Simulation summary

Crystal  Symmetry  Case  Functional  Remark  Result  expt.
CaZrPt2Sn  I-4m2  -  vdW-DF3-opt2  -  average volume per atom 21.9 Å^3/atom  -
CoTeI  Pmmn  +2.4% [100] uniaxial strain  LDA  -  average volume per atom 25.3 Å^3/atom  -
rock-salt GaTe  Fm-3m  +2.25% shear strain between [001] and [110]  HISS  without LO-TO splitting  top zone-centre optical mode 66 cm-1  unstrained GaTe (monoclinic, C2/m): highest zone-centre phonon 283.8 cm⁻¹ (angle-resolved polarized Raman)
Rb$_2$PbCd$_2$Se$_4$  C2/m  +3% [010] uniaxial strain, lateral dimensions fixed  r²SCAN  -  softest optical mode frequency at q = 0 (negative if unstable) 21.76 cm-1; average high-frequency dielectric constant 5.592; long-wavelength index of refraction (isotropic average) 2.365  -
Ca$_3$EuSn$_8$  P$\bar{3}$m1  -  r²SCAN  -  DOS near E$_F$ (about ±0.4 eV) 0.230 states/eV per atom; spin polarization near the Fermi level 42.98 %; modulus of rigidity (Hill average) 21.10 GPa; Young's modulus (Voigt–Reuss–Hill average) 53.97 GPa; elastic stiffness c11 83.01 GPa; elastic stiffness c12 34.69 GPa  -
Pb$_2$In$_2$STe$_4$  R3m  constrained to the Pb$_2$Bi$_2$STe$_4$ lattice  LDA  -  DOS near E$_F$ (about ±0.2 eV) 0.321 states/eV per atom  -
In$_3$Y$_2$SbTe$_6$  Cm  -  r²SCAN  doubtful  average high-frequency dielectric constant 12.26; long-wavelength index of refraction (isotropic average) 3.501  -
Ag$_2$CdSiSSe$_3$  Cm  -  HSE12  doubtful  directionally averaged hole effective mass (harmonic mean) 0.719 m₀  -